1. ZrHf2O [Cc]: r2SCAN average volume per atom 17.4 Å^3/atom
2. SnTi2Hf [Cmcm]: r2SCAN average volume per atom 19.2 Å^3/atom
3. delafossite CuFeO2 [R-3m]: r2SCAN+U+rVV10 average volume per atom 11.3 Å^3/atom [experimental value: volume 11.41 Å³/atom (diffraction)]
4. AuRb5I4 [I4/mmm]: r2SCAN+rVV10 average volume per atom 47.2 Å^3/atom
5. Zn2V3TiC2 [P3m1]: r2SCAN average volume per atom 12.3 Å^3/atom
6. Sr [Fm-3m]: r2SCAN average volume per atom 56.7 Å^3/atom [experimental value: volume 56.32 Å³/atom (diffraction)]
7. Rh5NiTa2 [Pbam]: revTPSS average volume per atom 13.9 Å^3/atom
8. Ni7Pr2 [R-3m]: r2SCAN average volume per atom 14.6 Å^3/atom
9. HgAg2GeS4 [I-42m]: r2SCAN+rVV10 average volume per atom 22.8 Å^3/atom
10. TiMgLi2O4 [C2]: r2SCAN average volume per atom 8.9 Å^3/atom
11. Ti3C2 [R-3m]: r2SCAN average volume per atom 12.1 Å^3/atom
12. Pb3Sc5 [P6_3/mcm]: r2SCAN average volume per atom 24.3 Å^3/atom [experimental value: volume 23.90 Å³/atom (diffraction)]
13. BiIn2Sb [I-42d]: rev-vdW-DF2 average volume per atom 37.4 Å^3/atom
14. SnZrSe4 [P2/m]: HSE06 average volume per atom 29.1 Å^3/atom
15. LaTaO4 [Cmc21]: r2SCAN average volume per atom 13.7 Å^3/atom [experimental value: volume 13.72 Å³/atom (diffraction)]
16. Bi4Au3Sm3 [I-43d]: HSE06 average volume per atom 26.3 Å^3/atom
17. In2Li3 [R-3m]: r2SCAN average volume per atom 18.9 Å^3/atom [experimental value: volume 19.18 Å³/atom (diffraction)]
18. Ag3GeTe4 [Pm-3m]: r2SCAN+rVV10 average volume per atom 24.6 Å^3/atom
19. PbMgAc [I4/mmm]: PBEsol average volume per atom 31.2 Å^3/atom
20. HfSc5N4 [C2/m]: r2SCAN average volume per atom 13.9 Å^3/atom
21. CoVSi [Pnma]: r2SCAN average volume per atom 11.9 Å^3/atom [experimental value: volume 12.23 Å³/atom (293 K, diffraction)]
22. AlAg8 [I4/mmm]: r2SCAN average volume per atom 17.0 Å^3/atom
23. D019 InTi3: r2SCAN+rVV10 average volume per atom 18.1 Å^3/atom
24. CaAg6Ge2 [P4/mmm]: r2SCAN+rVV10 average volume per atom 18.7 Å^3/atom
25. Au3Hg7 [C2/m]: r2SCAN average volume per atom 23.5 Å^3/atom
26. NiSbO4 [I4_1md]: r2SCAN average volume per atom 10.5 Å^3/atom
27. Ga2AgNaO4 [I-4]: r2SCAN average volume per atom 13.2 Å^3/atom
28. AlGaSe2 [P-6m2]: r2SCAN+rVV10 average volume per atom 24.8 Å^3/atom
29. Mg2SiO4 [Fd-3m]: HSE06 average volume per atom 9.3 Å^3/atom [experimental value: volume 9.36 Å³/atom (diffraction)]
30. Ru2ZrSc [Fm-3m]: r2SCAN average volume per atom 16.8 Å^3/atom
31. Sn2BeMgAs4 [I-4]: B3LYP average volume per atom 25.8 Å^3/atom
32. ZnSr3O4 [R-3c]: r2SCAN average volume per atom 15.6 Å^3/atom